Benchmark for Rb2KCrF6 (Fm-3m)

Lattice constant a. Calculations give 9.004 Å with PBE+U, 8.965 Å with GGA-PBE and 8.789 Å with GGA-PBEsol. In the lab it is 8.817 Å (diffraction).

Volume. Calculations give 16.97 Å³/atom with GGA-PBEsol, 15.85 Å³/atom with DFT-LDA, 18.01 Å³/atom with GGA-PBE, 17.11 Å³/atom with r²SCAN+U, 18.25 Å³/atom with PBE+U, 18.55 Å³/atom with MACE-MPA-0 (machine-learned potential), 16.66 Å³/atom with WC, 18.92 Å³/atom with revPBE, 18.22 Å³/atom with PET-OMat-S (machine-learned potential), 17.16 Å³/atom with PBEsol+U, 18 Å³/atom with MACE-MPA-0+D3(BJ) (machine-learned potential), 18.24 Å³/atom with SevenNet-l3i5 (machine-learned potential), 18.11 Å³/atom with CHGNet 0.3.0 (machine-learned potential) and 17.08 Å³/atom with r²SCAN. Measurements give 17.14 Å³/atom (diffraction).